Compound & Symmetry & Case & Theory & Result & experimental value \\
\hline
γ-triphosphorus pentanitride & Imm2 & - & r2SCAN & V/N 9.3 A^3/atom & volume = 9.25 Å³/atom (diffraction) \\
wurtzite GaN & P63mc & - & PBE & calculated density 5.909 g cm⁻³; mean nearest-neighbour (NN) spacing 1.968 Å; unit cell dimension a 3.219 Å; c lattice constant 5.244 Å; average Ga-site bond length (4 nearest neighbors) 1.970 Å & density = 6.1 g/cm³ (wurtzite, 300 K), a = 3.189, c = 5.182 Å (hexagonal, 300 K) \\
W$_2$MoS$_3$Se$_3$ & - & atomically thin sheet, uniaxially strained in-plane by +1.2%, normal to a shortest lattice vector & GFN1-xTB (tight binding) & energy difference ΔE with respect to the unstrained lattice 1.304 meV per atom; uniaxial stress (tension positive) 1.125 N/m & - \\
PbBi & C2/m & - & r2SCAN & V/N 34.0 A^3/atom & - \\
BaCaTi2O6 & Fm-3m & - & PBEsol & calculated bandgap energy 1.86 eV & - \\
GeHg$_2$SnO$_5$ & P3m1 & - & r2SCAN+D3(BJ) & ΔE$_f$ -1.01 eV atom⁻¹ & - \\
CdSn2CuO4 & Pmm2 & at 6 GPa & r2SCAN+rVV10 & density of states within about 0.2 eV of the Fermi energy 0.413 states/eV per atom & - \\
Li$_8$TiO$_6$ & P6$_3$cm & - & r2SCAN & K$_0$ 79 GPa & - \\
YSi2NbO8 & I-4 & - & MACE-MPA-0 (machine-learned potential) & ΔE$_f$ -2.95 eV atom⁻¹ & - \\
Ni$_4$GeSi$_3$ & R3 & - & PBEsol & unit cell dimension a 6.363 Å; c lattice constant 7.900 Å; calculated density 7.044 g cm⁻³; mean nearest-neighbour (NN) spacing 2.360 Å; minimum distance from Si to its nearest neighbors 2.342 Å; first-shell Si bond distance (max.) 2.825 Å & - \\
W$_2$MoO$_9$ & P-3m1 & - & PBE & V/N 14.0 A^3/atom & - \\
Zn$_2$SSe & Pmn2$_1$ & - & r2SCAN & first-shell Zn bond distance (max.) 2.452 Å & - \\